DFT results

Q: What does GW (G0W0@r²SCAN) give for Rb3AsTeSeS2 [Pnma] (start: r²SCAN)?
A: The theoretical electronic band gap is 3.61 eV.

Q: What does DFT-r2SCAN give for ordered AuGa1.5Al0.5 [P4/mmm]?
A: The net magnetization is 0.00 μB/atom.

Task: estimate the r²SCAN+rVV10 result for In2GeTe4 [I4].
Answer: enthalpy of formation -0.22 eV per atom

Q: What does DFT-r2SCAN give for NiPd6Sb [P4/nmm]?
A: The density is 11.30 g/cc, the energy above the convex hull of competing phases is 42 meV per atom, the cohesive energy Ec is 4.17 eV per atom and the total density of states (TDOS) at EF is 0.60 per eV per atom.

Q: What does DFT-PBEsol give for a (1 2 2) slab of MnFe2B [Pnma]?
A: The electron work function is 4.65 eV.

Task: estimate the r²SCAN+rVV10 result for Mg4MnBi2Te2 [P3m1].
Answer: enthalpy of formation -0.50 eV per atom

Q: What does r²SCAN+rVV10 give for SnC [P-3m1]?
A: The density is 4.68 g/cc, the energy above the convex hull of competing phases is 52 meV per atom, the cohesive energy Ec is 5.54 eV per atom and the total density of states (TDOS) at EF is 0.06 per eV per atom.

Q: What does r²SCAN+U give for Cu6B12O25 [P1]?
A: The enthalpy of formation is -2.07 eV per atom.

Q: What does DFT-r2SCAN give for CaRuO3(O2) [C2/m]?
A: The maximum atomic magnetic moment μ_max is 1.43 Bohr magnetons, the saturation magnetisation μ_0M_s is 0.00 T and the magnetic energy difference ΔE = E_other − EFM (lowest-energy other order) is -154 meV per magnetic atom.

Task: estimate the DFT-r2SCAN result for Ti2Mn2H [P4/mmm].
Answer: enthalpy of formation -0.20 eV per atom

Q: What does DFT-r2SCAN give for a (0001) slab of CuZr2N3 [R-3m]?
A: The γ_surf is 1.33 J m⁻².

Task: estimate the r²SCAN+rVV10 result for RuVO5 [P21/c].
Answer: theoretical electronic band gap 0.30 eV

Q: What does DFT-r2SCAN give for SrRh2Ge4 [P4/mmm]?
A: The density is 6.75 g/cc, the energy above the convex hull of competing phases is 232 meV per atom, the cohesive energy Ec is 4.40 eV per atom and the total density of states (TDOS) at EF is 0.36 per eV per atom.

Q: What does DFT-r2SCAN give for Ta4CoC2 [Cmcm]?
A: The net magnetization is 0.00 μB/atom.

Q: What does r²SCAN+U give for melanothallite (Cu2OCl2)?
A: The enthalpy of formation is -0.78 eV per atom.
In the lab, Cu2OCl2 (Fddd) shows a formation enthalpy of -384.6 kJ/mol, or -0.7973 eV/atom (298 K).

Task: estimate the DFT-r2SCAN result for a (1 0 0) slab of CrTi2N4 [Fd-3m].
Answer: γ_surf 1.22 J m⁻²